Within PBE, the (100) surface plane of orthorhombic TiTaCo2Si2 (space group Pmn21) (5.5 Å slab) is found to have an electron work function of 4.53 eV. Within RPBE+D3, monoclinic ordered SiSe1.5S0.5 (space group Cm) (remark: doubtful: it includes the strain energy of another functional's geometry) is found to have a mixing enthalpy with respect to Ibam SiSe2 and Ibam SiS2 of 3.986 meV/atom. orthorhombic As (space group Cmce) was studied in PBE, where its average DOS within approximately ±0.2 eV of the Fermi level equals 0.078 states/eV per atom. LiBeAs (space group P4/nmm) was studied in HSE06@PBE, where its calculated lowest direct bandgap equals 1.947 eV. A C substitutional on N (next to 3 Hf and 3 Zr) in hexagonal ordered Hf0.25Zr0.75N (space group P-6m2) (1-in-16 replacement) was studied in PBE, where its average DOS within approximately ±0.4 eV of the Fermi level equals 0.270 states/eV per atom. A neutral As vacancy (site 2 of 3) in monoclinic ordered GaP0.4As0.6 (space group Cm) (cell size N_atoms = 30) was studied in LDA (remark: doubtful), where its total magnetization of the cell equals 0.000 Bohr magnetons and its largest atomic spin magnetic moment equals 0.000 Bohr magnetons. Measurements on AgAlTe2 (chalcopyrite, I-42d) find a band gap of 2.27 eV (300 K). rhombohedral AgAlTe2 (space group R-3m) was studied in PBE+D4, where its calculated band gap equals 0.00 eV. orthorhombic Ge3Si2C (space group Imm2) was studied in revPBE (remark: doubtful: it includes the strain energy of another functional's geometry), where its E_f equals 0.24 eV/atom. The (001) surface plane of monoclinic FeMoSi2 (space group P21) (4.7 Å slab) was studied in PBEsol, where its calculated band gap equals 0.00 eV. Within HSEsol, the (001) surface of ZrTiO4 (space group P2/c) (10.3 Å film) is found to have an ionization potential of 7.27 eV. Within r²SCAN, Fe6PtNi (space group P4/mmm) is found to have an average DOS within approximately ±0.4 eV of the Fermi level of 0.676 states/eV per atom, an electron spin polarization in an energy window around EF of -62.63 % and a largest atomic spin magnetic moment of 2.972 Bohr magnetons. Within PET-MAD-S 1.6 (machine-learned potential), the (100) surface of ZrTiSn2 (space group Pmn21) (4.2 Å film) is found to have a γ_surf of 1.16 J/m^2. Within PBEsol, monoclinic CSi3 (space group Cm) is found to have an average DOS within approximately ±0.4 eV of the Fermi level of 0.209 states/eV per atom. The (010) surface plane of baddeleyite-type TaNO (5.1 Å slab) was studied in PBE, where its γ_surf equals 2.88 J/m^2. A freestanding sheet of trigonal WSSe (space group P-3m1) (4-layer) was studied in r²SCAN, where its EA equals 3.64 eV. A neutral Al-on-In antisite in In2GaAlO6 (space group P-6m2) (30-atom cell, from the pure elements) was studied in PBEsol (remark: doubtful), where its defect formation energy equals -3.07 eV. The (11-20) surface plane of rhombohedral Al2AsBi (space group R3m) (8.5 Å slab) was studied in PBE+D3(BJ), where its ionization potential equals 4.66 eV. In experiments on the (111) surface of Rh (Fm-3m), the work function is 5.4 eV (fcc, (111) face). The (111) surface of Rh (space group Fm-3m) (4.4 Å film) was studied in PBEsol, where its electron work function equals 5.31 eV. A C substitutional on N (site 1 of 3) in orthorhombic ordered Ta0.4Nb0.6N (space group Amm2) (doped with 20% carbon) was studied in PBEsol (remark: doubtful), where its average DOS within approximately ±0.4 eV of the Fermi level equals 0.320 states/eV per atom. Within LDA, a N substitutional on C (site 6 of 6) in trigonal SnSi5C6 (space group P3m1) (1-in-24 replacement) (remark: doubtful) is found to have a total magnetization of the cell of 0.000 Bohr magnetons and a largest atomic spin magnetic moment of 0.000 Bohr magnetons. A freestanding sheet of gamma-GaSe (2-layer) was studied in SevenNet-l3i5+D3(BJ) (machine-learned potential), where its energy of cleavage equals 0.32 J/m^2. The (100) surface plane of FeB-type HfSi (6.9 Å slab) was studied in r²SCAN (remark: doubtful: it includes the strain energy of another functional's geometry), where its γ_surf equals 2.53 J/m^2. The (0001) surface plane of hexagonal Mn3Sn (space group P63/mmc) (6.4 Å slab) was studied in r²SCAN (remark: doubtful), where its electron work function equals 4.33 eV. Neutral H in an interstitial position in trigonal SnGe2 (space group P3m1) (24-atom cell, Ge-rich growth conditions) was studied in PBE (remark: doubtful: it includes the strain energy of another functional's geometry), where its defect formation energy equals 1.41 eV. orthorhombic W2MoSi6 (space group Fmmm) was studied in PET-OMat-S (machine-learned potential), where its Hill shear modulus equals 157.9 GPa and its Young's modulus E in the Hill approximation equals 379.0 GPa. When bulk FeSi (ε, B20, P213) is measured, the band gap is 0.06 eV. Within BLYP, the (001) surface of epsilon-FeSi (space group P213) (6.7 Å film) (remark: doubtful) is found to have a calculated band gap of 0.00 eV. Within r²SCAN, the (10-10) surface of Zr3C2N (space group P-31m) (14.6 Å film) (remark: doubtful: it includes the strain energy of another functional's geometry) is found to have a γ_surf of 2.83 J/m^2. Within MACE-MPA-0 (machine-learned potential), the (110) surface plane of monoclinic Ni3Sn4 (space group C2/m) (7.7 Å slab) is found to have a γ_surf of 0.99 J/m^2. Experimentally, undoped TiO2 (anatase, I41/amd) has a band gap of 3.2 eV (bulk). Within LDA, an In substitutional on Ti in tetragonal TiO2 (space group I4/mmm) (doped with 8.33% indium) (remark: doubtful: the moment doesn't fit the electron count, so bands are partly filled on this k-mesh) is found to have a calculated maximum bandgap in the neighbourhood of the Fermi energy of 1.749 eV and a calculated ε(lowest unoccupied) − ε(highest occupied) of 0.000 eV. Within rev-vdW-DF2, HfSnS2Se2 (space group Pm) is found to have a min. optical phonon freq. at Γ (imag. as negative) of 35.11 cm⁻¹. Within PBE+D3(BJ), monoclinic La2GeI2 (space group C2/m) is found to have a B0 of 24 GPa. The (100) surface plane of orthorhombic Ru3Pt (space group Imm2) (8.1 Å slab) was studied in PBEsol, where its γ_surf equals 3.35 J/m^2.